ZrCo6Ge6 [P6/mmm], -1.5% biaxial strain in the (0001) plane / PBE / a-axis length 4.992 Å / c lattice constant 7.842 Å / mass per unit volume 8.640 g/cm^3 / mean nearest-neighbour distance 2.462 Å / minimum first-shell coordination distance d_min of Ge 2.431 Å / longest Ge–X distance (X = first-shell neighbor) 2.666 Å; vs experimental value: unstrained ZrCo6Ge6 (P6/mmm): a = 5.061, c = 7.808 Å (diffraction), density = 8.45 g/cm³